First-principles data

When As2SeTe2 (R-3m) is calculated with DFT (LDA), the V/N is 25 Å³/atom.

We ran PET-MAD-S 1.6 (machine-learned potential) on B1 ZnO (uniaxial [111] strain of -0.5%) and found that its V/N is 10 Å³/atom. In the lab, unstrained ZnO (P63mc) shows a volume of 11.90 Å³/atom (293 K, diffraction).